Computed values

[rVV10] B₂Co₃Y (P6/mmm): spin moment per Co atom = 0.00 Bohr magnetons
[HSE06] A15 Mo₃Si: E_f = -0.3 eV per atom [expt.: formation enthalpy -113 kJ/mol]
[revPBE] CaCuO₇P₂ (P2₁/c): E_f = -2.0 eV per atom
[r2SCAN] CdGeP₂ chalcopyrite: unit-cell edge length a = 5.762 Å, c = 10.842 Å [expt.: a = 5.74 Å]
[revPBE] α-Zr (P6₃/mmc): unit-cell edge length a = 3.252 Å, c = 5.196 Å [expt.: a = 3.23, c = 5.14 Å (hcp, 298 K)]
[vdW-DF3-opt2] CrBr3 (R-3): calculated electronic band gap = 1.3 eV [expt.: optical gap 1.68 eV (4.2 K, optical absorption)]
[HSE06, corrected for spin-orbit coupling] triclinic CuO₄W: calculated electronic band gap = 3.6 eV [expt.: band gap 2.3 eV]
[r²SCAN+D3] scheelite-type O₄PbW (remark: D3 may have made this false): modulus of elasticity in shear (isotropic) = 27.3 GPa, isotropic Young's modulus = 73.4 GPa, orientation-averaged Poisson's ratio = 0.341, stiffness matrix element C11 = 118 GPa, stiffness matrix element C12 = 73.8 GPa, stiffness matrix element C13 = 54.4 GPa
[PBEsol] hexagonal perovskite Ba₅O₁₅Ta₄: E_f = -3.1 eV per atom
[HSE06] half-Heusler CoHfSb: stiffness matrix element C33 = 310 GPa, stiffness matrix element C44 = 83.6 GPa, stiffness matrix element C66 = 83.6 GPa
[optB86b-vdW] CrB-type ScSi: cell volume per atom = 18 Å³ per atom
[SCAN] Zn2MoO4(TeO3) (P21): calculated min. direct gap = 3.81 eV